Computed values

B4 ZnO (10$\bar{1}$0), 8.5 Å film | PBE0@PBE | theoretical bandgap 3.4 eV [measured: bulk ZnO (wurtzite, P63mc): band gap = 3.35 eV (300 K, direct)]
tetragonal SrCa (#123) | HSE06 hybrid DFT | theoretical bandgap 0.0 eV
B2 CaCd (Pm-3m), (110) surface, 13.3 Å film | GGA-PBEsol | theoretical bandgap 0.0 eV
Zr2HfTiGe4Si4 (C2) | r2SCAN meta-GGA | theoretical bandgap 0.0 eV
cubic ReSTe (0 0 1) (#216), 15.3 Å film | r2SCAN meta-GGA | theoretical bandgap 0.0 eV
monoclinic MgPb$_{4}$SnSe$_{5}$S (#6) | GGA-PBE | theoretical bandgap 0.2 eV
monoclinic LiCuO$_{2}$ (1 0 0) (#12), 12.5 Å film | HSEsol (remark: doubtful: the step to a band edge, which was taken from another method's bands, may not hold here) | theoretical bandgap 2.1 eV
AlGaN2 (Pmc21) | PBE0@PBE | theoretical bandgap 5.0 eV
wurtzite CdTe (11$\bar{2}$0), 9.4 Å film | HSE06@PBE | theoretical bandgap 2.2 eV [measured: CdTe (P63mc): band gap = 1.47 eV (film, UV-Vis absorption)]
tetragonal LuNi$_{2}$B$_{2}$C (1 0 0) (#139), 3.4 Å film | DFT-LDA | theoretical bandgap 0.0 eV [measured: bulk LuNi2B2C (I4/mmm): band gap = 0 eV (a metal, no gap)]
monoclinic Ge$_{2}$Sb$_{2}$Se$_{2}$TeS$_{2}$ (#8) | r2SCAN meta-GGA (remark: doubtful: so small a gap may close between the k-points) | theoretical bandgap 0.0 eV
hexagonal MoP (10$\bar{1}$0) (#194), 11.0 Å film | GGA-PBE | theoretical bandgap 0.0 eV [measured: bulk MoP (P-6m2): band gap = 0 eV (a metal, no gap)]